Formula & Symmetry & Case & Method & Remark & Result & experimental value \\
\hline
ZrTaFe$_7$ & Cm & - & MACE-MPA-0 (machine-learned potential) & - & E$_{form}$ -0.13 eV per atom & - \\
Ag$_2$ZnIn$_2$S$_5$ & Cm & - & DFT (LDA) & doubtful: the gap is so narrow that the bands may be crossed or inverted & computed minimum direct band gap 0.050 eV & - \\
Ti$_3$W$_2$Rh & I4/mmm & I4/mmm site ordering, fraction of unlike pairs = 56% & OFR2 & doubtful: it includes the strain energy of another functional's geometry & total energy with respect to the P4/mmm-ordered phase 1.137 meV atom⁻¹ & - \\
rutile-type WO$_2$ & - & (100) biaxial strain, ε = +0.5% & OFR2 & - & atomic volume 11.1 Å³/atom & unstrained WO2 (P21/c): volume = 11.09 Å³/atom (diffraction) \\
Cr$_2$Ti$_3$Hf$_2$N$_7$ & R3m & - & PET-OMat-S (machine-learned potential) & - & Voigt–Reuss–Hill shear modulus 149.3 GPa; E$_{VRH}$ 372.0 GPa; elastic tensor component C$_{11}$ 463.7 GPa; elastic tensor component C$_{12}$ 156.5 GPa; elastic tensor component C$_{13}$ 149.8 GPa; elastic tensor component C$_{33}$ 370.3 GPa & - \\
LaLuCu2O4 & P-3m1 & - & GAM & - & atomic volume 17.2 Å³/atom & - \\
NbRe2Se2Te4 & P3m1 & - & optPBE-vdW & - & E$_{form}$ -0.14 eV per atom & - \\
TiTa$_4$Co$_5$ & P4/mmm & - & DFT (LDA) & doubtful: it includes the strain energy of another functional's geometry & E$_{form}$ -0.24 eV per atom & - \\
NbCo$_2$Sb & Fm$\bar{3}$m & - & rMGGAC & - & electronic DOS in a window of about ±0.2 eV centered on the Fermi energy 0.382 states/eV per atom; average electron speed at the Fermi level 2.920 10⁵ m/s; near-E$_F$ spin polarization 97.39 %; maximum local spin moment 1.585 μ_B & - \\
Ba$_2$ZrNbO$_6$ & P4/mmm & - & SevenNet-l3i5 (machine-learned potential) & - & Voigt–Reuss–Hill shear modulus 74.08 GPa; E$_{VRH}$ 191.4 GPa; elastic tensor component C$_{11}$ 248.8 GPa; elastic tensor component C$_{12}$ 124.4 GPa; elastic tensor component C$_{13}$ 87.26 GPa; elastic tensor component C$_{33}$ 282.4 GPa & - \\
Nb$_2$Rh$_2$GaBi & I$\bar{4}$2d & - & HSE12s & - & computed minimum direct band gap 1.069 eV; hole effective mass (harmonic mean over directions) 0.567 m₀; Voigt–Reuss–Hill shear modulus 70.09 GPa; E$_{VRH}$ 185.4 GPa; elastic tensor component C$_{11}$ 257.4 GPa; elastic tensor component C$_{12}$ 135.0 GPa & - \\
Ag$_2$HgSiS$_3$Te & Cm & - & M08-SO & - & computed band gap 2.99 eV & - \\
ZnGa$_2$SnN$_4$ & Pm & - & PBEsol+SOC & - & computed minimum direct band gap 0.235 eV & - \\
CuIn2Bi & R3m & - & SevenNet-0 (machine-learned potential) & - & min. optical phonon freq. at Γ (imag. as negative) 48.88 cm⁻¹ & - \\
Ti$_5$Ir & P4/mmm & - & hybrid DFT (HSE06) & doubtful: it includes the strain energy of another functional's geometry & total energy with respect to the C2/m structure 19.35 meV atom⁻¹ & - \\
BaZn$_3$Si & P4/nmm & - & hybrid DFT (HSE06) & - & computed band gap 0.00 eV & - \\